Calculated properties

Task: estimate the GFN1-xTB (tight binding) result for In3Al2P3As2 (space group Imm2) (+2% biaxial strain in the (001) plane, other dimensions held).
Answer: lowest optical-branch frequency at the BZ center (negative for an imaginary mode) 34.18 cm-1

Task: estimate the r2SCAN+rVV10 result for Sr3Lu2O5Te (space group P4/mmm).
Answer: strong optical absorption onset E_onset at 10 μm⁻¹ 4.043 eV, reflectance (589 nm) 14.93 %, refractive index at 589 nm 2.259, Im(ñ) at 589 nm 0.000, refractive index at 193 nm 2.197 and Im(ñ) at 193 nm 1.626

Task: estimate the HISS result for Ag2CdGeS2Te2 (space group Fmm2).
Answer: computed electronic band gap 0.89 eV

Q: What does PBEsol give for CaBiS3 (space group C2/m) (on the lattice of CaBiSe3)?
A: The lowest optical-branch frequency at the BZ center (negative for an imaginary mode) is -54.73 cm-1.

Q: What does PET-OMAD-S (machine-learned potential) give for GaAl5P3Bi3 (space group Pmm2)?
A: The atomic volume is 25.3 Å³/atom.

Q: What does PBEsol give for ZnPbF6 (space group R-3)?
A: The computed minimum direct band gap is 1.204 eV.

Task: estimate the PBEsol result for Na4Be4AsP3 (space group I4mm).
Answer: bulk elastic modulus 51 GPa

Task: estimate the r2SCAN+SOC result for Ag3Sb (space group Pmmn) (+1.5% biaxial strain in the (010) plane).
Answer: mean density of states in a window of roughly ±0.2 eV centred on EF 0.186 states/eV per atom, ΔE vs. the undeformed cell 2.750 meV/atom and average in-plane stress (σxx + σyy)/2 (tensile > 0) 1.528 GPa

Task: estimate the WC result for CaZn2Al2 (space group I4/mmm).
Answer: atomic volume 18.9 Å³/atom

Task: estimate the MS-PBEl result for ZnCu3O4 (space group Pmm2).
Answer: mean density of states in a window of roughly ±0.2 eV centred on EF 0.232 states/eV per atom, spin polarization near the Fermi level 12.65 % and maximum local spin moment 0.589 μ_B

Task: estimate the HSE06 result for In6Al2P5As3 (space group Cm).
Answer: formation energy per atom -0.41 eV per atom

Q: What does HSE03 give for TaV4W (space group F-43m)?
A: The atomic volume is 14.3 Å³/atom.

Task: estimate the r2SCAN result for Al5AsSb4 (space group R3m) (-2.4% biaxial strain in the (0001) plane).
Answer: unit-cell parameter a 4.201 Å, lattice parameter c 53.37 Å, crystallographic density Dx 4.256 g/cm³, mean nearest-neighbour distance 2.578 Å, smallest first-neighbour distance of aluminum 2.465 Å and longest Al–X distance (X = first-shell neighbor) 2.669 Å

Q: What does PBEsol give for InAlAsBi (space group P-4m2) (remark: doubtful: two programs disagree under PBEsol)?
A: The κL,c(300 K) is 2.232 W/m·K.

Task: estimate the HSE06 result for Nb6WPt (space group I4/mmm).
Answer: atomic volume 17.2 Å³/atom

Q: What does mBEEF give for 2H-CuGaO2 (space group P63/mmc)?
A: The atomic volume is 11.0 Å³/atom.
In the lab, CuGaO2 (R-3m) shows a volume of 11.32 Å³/atom (diffraction).